Calculated properties

1. CuPt-ordered InGaP2 in R3m, -2.4% biaxial strain in the (10-10) plane: PET-OMat-S+D3(BJ) (machine-learned potential) (remark: without LO-TO splitting) highest zone-center phonon frequency 372 cm-1; vs experiment: unstrained InGaP2 (alloy, F-43m): highest zone-centre phonon 372 cm⁻¹ (infrared transmission)
2. H4K2Mg in I4/mmm, +3.6% equibiaxial strain in (001): DFT-PBEsol (remark: without LO-TO splitting) highest zone-center phonon frequency 1063 cm-1
3. HfO4Si in I41/amd, applied [100]–[001] shear of +3.38%: DFT-PBE (remark: without LO-TO splitting) highest zone-center phonon frequency 982 cm-1; vs experiment: unstrained HfO4Si (I41/amd): highest zone-centre phonon 1022 cm⁻¹ (powder, Raman spectroscopy)
4. CdHgSSe in Pmm2: Stillinger-Weber (force field) (remark: without LO-TO splitting) highest zone-center phonon frequency 354 cm-1
5. 2H-Se2W, +2% equibiaxial strain in (0001): DFT (LDA) (remark: without LO-TO splitting) highest zone-center phonon frequency 305 cm-1; vs experiment: unstrained Se2W (P63/mmc): highest zone-centre phonon 310 cm⁻¹ (resonant Raman scattering)
6. ordered SrI0.25Cl1.75 in Pm: PET-OMat-S (machine-learned potential) (remark: without LO-TO splitting) highest zone-center phonon frequency 202 cm-1
7. HfS2Se2Sn in P3m1, at p = 2 GPa: PBE+D3(BJ) (remark: without LO-TO splitting) highest zone-center phonon frequency 336 cm-1
8. AlNbO6Pb2 in P4/mmm, -1% equibiaxial strain in (001): DFT-PBE (remark: without LO-TO splitting) highest zone-center phonon frequency 662 cm-1
9. BaCaTi2O6 in Fm-3m, +3% biaxial strain in the (110) plane, other dimensions held: PET-OMAD-S (machine-learned potential) (remark: without LO-TO splitting) highest zone-center phonon frequency 733 cm-1
10. Pt3Au in Pm-3m: DFT-PBEsol (remark: without LO-TO splitting) highest zone-center phonon frequency 186 cm-1
11. PbSe5Sn4 in I4/mmm: DFT-PBE (remark: without LO-TO splitting) highest zone-center phonon frequency 139 cm-1
12. S4SnZr in Cmmm: DFT-PBEsol (remark: without LO-TO splitting) highest zone-center phonon frequency 383 cm-1
13. TaNbMoP3 in P3m1: PET-MAD-S 1.6 (machine-learned potential) (remark: without LO-TO splitting) highest zone-center phonon frequency 391 cm-1
14. AgH4InO4 in P2/m: PBE+D3(BJ) (remark: without LO-TO splitting) highest zone-center phonon frequency 3708 cm-1
15. Mg7Zr in Fm-3m: MACE-MPA-0 (machine-learned potential) (remark: without LO-TO splitting) highest zone-center phonon frequency 235 cm-1
16. Au2Hf in I4/mmm: DFT-PBEsol (remark: without LO-TO splitting) highest zone-center phonon frequency 149 cm-1
17. AlCoCu2 in P4/mmm: MACE-MPA-0 (machine-learned potential) (remark: without LO-TO splitting) highest zone-center phonon frequency 276 cm-1
18. InO7ScSi2 in C2: DFT-PBE (remark: without LO-TO splitting) highest zone-center phonon frequency 1081 cm-1
19. Hf2S in P63/mmc, at p = 4 GPa: PET-MAD-S 1.6 (machine-learned potential) (remark: without LO-TO splitting) highest zone-center phonon frequency 327 cm-1
20. BaHf2O6Pb in P4/mmm: DFT-PBEsol (remark: without LO-TO splitting) highest zone-center phonon frequency 762 cm-1
21. WZ InP, at p = 0.5 GPa: DFT-PBEsol (remark: without LO-TO splitting) highest zone-center phonon frequency 332 cm-1; vs experiment: InP (zincblende, F-43m) at ambient pressure: highest zone-centre phonon 308.2 cm⁻¹ (4.2 K, quoted from earlier work)
22. Al2Ru in I4/mmm, -1% axial strain in the [100] direction: DFT-PBE (remark: without LO-TO splitting) highest zone-center phonon frequency 440 cm-1
23. CdGeO4Sn2, sheet, fixed Sn2GeZnO4 cell: MACE-MPA-0 (machine-learned potential) (remark: without LO-TO splitting) highest zone-center phonon frequency 528 cm-1
24. AlInO3 in P63/mmc: DFT-PBEsol (remark: without LO-TO splitting) highest zone-center phonon frequency 758 cm-1
25. trigonal Te in P3121, +1% axial strain in the [1-100] direction: PBE+D3 (remark: without LO-TO splitting) highest zone-center phonon frequency 138 cm-1; vs experiment: unstrained Te (hexagonal (trigonal) tellurium, P3121): highest zone-centre phonon 141.1 cm⁻¹ (Raman)
26. Ga4PAs3 in Amm2, +1.5% biaxial strain in the (001) plane: DFT (r2SCAN) (remark: without LO-TO splitting) highest zone-center phonon frequency 337 cm-1
27. O3SnSr in Pm-3m, fixed SrTiO3 cell: DFT-PBEsol (remark: without LO-TO splitting) highest zone-center phonon frequency 886 cm-1
28. CdLi3 in Fm-3m: PBE+D3(BJ) (remark: without LO-TO splitting) highest zone-center phonon frequency 377 cm-1
29. TaNbN2 in P-6m2: DFT-PBE (remark: without LO-TO splitting) highest zone-center phonon frequency 603 cm-1
30. CsCl-type AuMg: SevenNet-l3i5 (machine-learned potential) (remark: without LO-TO splitting) highest zone-center phonon frequency 190 cm-1
31. Ca3PSb in Pmm2, -2.25% biaxial strain in the (010) plane: DFT-PBE (remark: without LO-TO splitting) highest zone-center phonon frequency 268 cm-1
32. Mg3SeTe2 in P63mc: DFT-PBE (remark: without LO-TO splitting) highest zone-center phonon frequency 305 cm-1